Formula & Space group & System & measured & Method & Remark & top zone-centre optical mode [1/cm] \\
\hline
TlAuTe2 & I-4m2 & (001)-plane biaxial strain: -1.5% & - & MACE-MPA-0 (machine-learned potential) & without LO-TO splitting & 111 \\
tetragonal germanium dioxide & - & - & highest zone-centre phonon = 873 cm⁻¹ (rutile-type, 300 K, micro-Raman spectroscopy) & MACE-MPA-0 (machine-learned potential) & without LO-TO splitting & 775 \\
D022 titanium trialuminide & - & - & - & PBEsol & without LO-TO splitting & 350 \\
In2GaP2Bi & P3m1 & - & - & PET-MAD-S 1.6 (machine-learned potential) & without LO-TO splitting & 337 \\
ScGaAl2N4 & Pm & +2.25% uniaxial strain along [010] & - & PBEsol & without LO-TO splitting & 732 \\
L12 TaRh3 & Pm-3m & - & - & rev-vdW-DF2 & without LO-TO splitting & 228 \\
PbFe2ZrO6 & R3 & - & - & CHGNet 0.3.0 (machine-learned potential) & without LO-TO splitting & 626 \\
corundum-type indium oxide & R-3c & +3% [1-100]/[0001] shear strain & unstrained In2O3 (R-3c): highest zone-centre phonon = 590.3 cm⁻¹ (powder, room-temperature Raman scattering) & r2SCAN & without LO-TO splitting & 614 \\